Calculated properties

formula & symmetry & experiment & functional & remark & calculated band-gap energy [eV] \\
\hline
CsCu$_3$Te$_2$ & P$\bar{3}$m1 & - & r2SCAN+rVV10 & - & 1.23 \\
CaPd$_2$CuH & P4/mmm & - & GGA-PBE & - & 0.00 \\
ThBeGe & I4$_1$md & - & GGA-PBEsol & - & 0.00 \\
PbPa$_2$ZrO$_8$ & I$\bar{4}$ & - & HSE & - & 2.67 \\
LiNbO$_3$ & Pna2$_1$ & LiNbO3 (R3c): optical gap = 3.8 eV (single crystal, approximate, absorption edge at 330 nm) & r²SCAN & - & 3.61 \\
CsRbCu2Se2 & P21/m & - & HSE & - & 2.52 \\
BiTi2NS2 & R-3m & - & r²SCAN & - & 0.00 \\
Li$_2$GeI$_4$ & Fmm2 & - & HSE & - & 1.96 \\
defect chalcopyrite ZnGa$_2$S$_4$ & - & - & HSE & - & 3.50 \\
Pd$_4$H$_3$ & R$\bar{3}$m & - & GGA-PBEsol & - & 0.00 \\
Pb$_2$GeS$_4$ & P2$_1$ & Pb2GeS4 (α, monoclinic, P21/c): band gap = 2.29 eV & HSE06 with spin-orbit coupling & - & 2.04 \\
LiAlO$_2$ & Fmm2 & - & r²SCAN & - & 4.37 \\
LaSbO$_2$Cl$_2$ & Cm & - & HSE & - & 3.84 \\
KTh$_2$Se$_4$S$_2$ & Immm & - & r2SCAN+rVV10 & - & 0.00 \\
rhombohedral ZnIn2S4 & R3m & band gap = 2.99 eV (single crystal, 91 K, optical absorption) & an optimally tuned hybrid with spin-orbit coupling & - & 1.52 \\
HoCrO$_4$ & I4$_1$/a & - & HSE & 4f levels left out & 1.89 \\